Computed values

[SevenNet-l3i5 (machine-learned potential)] C4 Mo3 Si2 Ta3 (P3̄m1, no. 164) (remark: without LO-TO splitting): top zone-centre optical mode = 567 1/cm
[MACE-MPA-0 (machine-learned potential)] LaLuO₃ (lanthanum lutetium oxide) (P3m1, no. 156) (remark: without LO-TO splitting): top zone-centre optical mode = 504 1/cm
[Stillinger-Weber (force field)] Hg1 S2 Zn1 (P6₃mc, no. 186) (remark: without LO-TO splitting): top zone-centre optical mode = 450 1/cm
[MACE-MPA-0 (machine-learned potential)] Pb2ZrNbO6 (P4mm) (remark: without LO-TO splitting): top zone-centre optical mode = 635 1/cm
[PET-OMAD-S (machine-learned potential)] NiAs-type nickel bismuthide (P6₃/mmc, no. 194), +1% uniaxial strain along [0001] (remark: without LO-TO splitting): top zone-centre optical mode = 201 1/cm
[PBEsol] PdPt (P4/mmm), on the lattice of NiPt (remark: without LO-TO splitting): top zone-centre optical mode = 302 1/cm
[SevenNet-l3i5 (machine-learned potential)] NbReP (Pnma) (remark: without LO-TO splitting): top zone-centre optical mode = 378 1/cm
[PBE] Al2 N1 P1 (P4̄m2, no. 115) (remark: without LO-TO splitting): top zone-centre optical mode = 510 1/cm
[GFN1-xTB (tight binding)] zinc blende gallium nitride (remark: without LO-TO splitting): top zone-centre optical mode = 410 1/cm; vs experiment: highest zone-centre phonon 552 cm⁻¹
[PBEsol] S1 Te1 Zn2 (P3m1, no. 156) (remark: without LO-TO splitting): top zone-centre optical mode = 298 1/cm
[LDA] B2 cesium chloride, +1.5% biaxial strain in the (001) plane, other dimensions held (remark: without LO-TO splitting): top zone-centre optical mode = 103 1/cm; vs experiment: CsCl (Pm-3m): highest zone-centre phonon 101 cm⁻¹ (film, far-infrared transmission)
[PBE] Ni1 P4 Si3 (I4̄2m, no. 121), at 4 GPa (remark: without LO-TO splitting): top zone-centre optical mode = 509 1/cm
[r2SCAN] wurtzite aluminum phosphide (remark: without LO-TO splitting): top zone-centre optical mode = 438 1/cm
[LDA] NbP (niobium phosphide) (I4₁md, no. 109), -4.5% biaxial strain in the (100) plane (remark: without LO-TO splitting): top zone-centre optical mode = 428 1/cm; vs experiment: unstrained NbP (non-centrosymmetric body-centred tetragonal (NbAs type), I41md): highest zone-centre phonon 389.2 cm⁻¹ (single crystal, 300 K, polarized micro-Raman)
[SevenNet-l3i5 (machine-learned potential)] TaMnFe4 (P-6m2) (remark: without LO-TO splitting): top zone-centre optical mode = 386 1/cm
[PET-OMAD-S (machine-learned potential)] Li2Cu2SeTe (P4mm) (remark: without LO-TO splitting): top zone-centre optical mode = 314 1/cm
[PBEsol] Al3NP2 (P3m1) (remark: without LO-TO splitting): top zone-centre optical mode = 666 1/cm
[MACE-MPA-0 (machine-learned potential)] Al2 La1 Lu1 O6 (P4/nbm, no. 125) (remark: without LO-TO splitting): top zone-centre optical mode = 800 1/cm
[PET-OMat-S+D3(BJ) (machine-learned potential)] CaH₂ (calcium hydride) (Fm3̄m, no. 225), at 1.5 GPa (remark: without LO-TO splitting): top zone-centre optical mode = 1010 1/cm
[SevenNet-0 (machine-learned potential)] Co4GePb (P-6m2) (remark: without LO-TO splitting): top zone-centre optical mode = 233 1/cm
[PBEsol] Al2 Ni1 Pt1 (P4/mmm, no. 123), +2.25% shear strain between [010] and [001] (remark: without LO-TO splitting): top zone-centre optical mode = 386 1/cm
[PET-OMat-S (machine-learned potential)] Al4 B1 N6 Y1 (P3m1, no. 156) (remark: without LO-TO splitting): top zone-centre optical mode = 1126 1/cm
[PET-OMat-S (machine-learned potential)] Ba3SiSe (P3m1), on the lattice of Sr3SiSe (remark: without LO-TO splitting): top zone-centre optical mode = 257 1/cm
[PBEsol] Al5 In1 N6 (P3m1, no. 156) (remark: without LO-TO splitting): top zone-centre optical mode = 838 1/cm